Simulation summary

KLaSn2O6 in P4/mmm, -1% isotropic strain within the (110) plane by PBEsol+SOC (remark: doubtful) → harmonic mean of the directional hole effective masses 1.913 m₀
KLaZr2O6 in Amm2 by SevenNet-0 (machine-learned potential) (remark: without LO-TO splitting) → highest phonon wavenumber at q = 0 (without LO–TO splitting) 732 cm⁻¹
h-BN in P63/mmc, -2% biaxial strain in the (0001) plane by rev-vdW-DF2 → volume 9 Å^3/atom [observed: unstrained BN (P63/mmc): volume 9.04 Å³/atom (diffraction)]
Si3C2Ge in P3m1, at p = 4 GPa by rev-vdW-DF2 (remark: doubtful: the average over energy may be far from the value at the Fermi level itself, and can even change the other way) → D(E) averaged from about 0.4 eV below to about 0.4 eV above E_F 0.214 states/eV per atom
MoFe2B4 in Immm by WC → magnetic moment per atom 0.2 μ_B/atom
In5P2Sb3 in Imm2, +2% uniaxial strain along [010] by LDA → E_strained − E_unstrained 2.586 meV per atom, longitudinal stress in uniaxial tension (+) or compression (−) 1.369 GPa
VTaHfC3 in P3m1, in the VTaNbC3 lattice by PBEsol → D(E) averaged from about 0.2 eV below to about 0.2 eV above E_F 0.276 states/eV per atom, directionally averaged bare plasma frequency 4.008 eV, bare in-plane plasma frequency ω_p,ab 4.119 eV, Drude plasma energy ħω_p along the c axis 3.778 eV, ρ × λ (directional average) 15.56 10⁻¹⁶ Ω m², basal-plane ρλ 14.60 10⁻¹⁶ Ω m²
CuAu-ordered GaAlN2, -3% [001] uniaxial strain by revPBE+D3(BJ) → E_strained − E_unstrained 4.798 meV per atom, longitudinal stress in uniaxial tension (+) or compression (−) -4.495 GPa
rutile (titanium(IV) oxide), -1.5% isotropic strain within the (001) plane by PET-OMat-S (machine-learned potential) → lowest optical-branch frequency at the BZ center (negative for an imaginary mode) -107.9 cm⁻¹
BaSrPb6 in Fm-3m by PBE → volume 33 Å^3/atom
SnGeS2Se2 in Pm by LDA → calculated electronic band gap 0.1 eV
NbAs (niobium monoarsenide) in I41md by r²SCAN → volume 18 Å^3/atom [observed: volume 17.39 Å³/atom (diffraction)]
FePtNi2 in Pmma, +3% biaxial strain in the (100) plane, other dimensions held by PBEsol → magnetic moment per atom 1.2 μ_B/atom
VCoSi in F-43m, -1% isotropic strain within the (001) plane by PBEsol → volume 13 Å^3/atom [observed: unstrained VCoSi (Pnma): volume 12.23 Å³/atom (293 K, diffraction)]
MnAs (manganese monoarsenide) in Pnma by MS2 → magnetic moment per atom 0.9 μ_B/atom [observed: MnAs (hexagonal NiAs-type, P63/mmc): saturation moment per atom 1.7 μB (single crystal, 0 K, magnetization)]
InGa3Sb4 in R3m by r²SCAN → formation energy per atom -0.2 eV atom⁻¹
SnGe in R3m, +3% isotropic strain within the (0001) plane by PBEsol → volume 30 Å^3/atom
defect chalcopyrite HgAl2Te4, at p = 2 GPa by PBEsol → lattice parameter a 5.995 Å, unit-cell edge length c 11.63 Å, D_calc 6.080 g/cm3, nearest-neighbor distance averaged over all atoms 2.635 Å, shortest Te–X distance (X in the first shell) 2.607 Å, longest Te–neighbour distance in the first coordination sphere 2.786 Å [observed: HgAl2Te4 (defect chalcopyrite, I-4) at ambient pressure: a = 6.004, c = 12.11 Å (298 K, structure assignment marked uncertain), density 5.81 g/cm³ (structure assignment uncertain)]
NaCrO2 (sodium chromium oxide) in C2/m, -1.5% [001] uniaxial strain by r²SCAN (remark: doubtful) → effective mass of electrons 1.19 m₀
Zr2Nb3N5 in P-6m2 by PET-OMat-S (machine-learned potential) → formation energy per atom -1.3 eV atom⁻¹
ε-tungsten hemicarbide, -2.25% (0001) biaxial strain, out-of-plane dimension fixed by r²SCAN → nearest-neighbor distance averaged over all atoms 2.070 Å, shortest W–X distance (X in the first shell) 2.065 Å, longest W–neighbour distance in the first coordination sphere 2.089 Å
Sc2AgTiN4 in P-6m2, -1.5% (0001) biaxial strain, out-of-plane dimension fixed by PBEsol → nearest-neighbor distance averaged over all atoms 2.024 Å, shortest Ag–X distance (X in the first shell) 2.034 Å, longest Ag–neighbour distance in the first coordination sphere 2.034 Å
Hf3Si3N8 in P31c by PBEsol → calculated minimum direct band gap 2.506 eV
InB5N6 in R32 by LDA → effective mass of electrons 0.97 m₀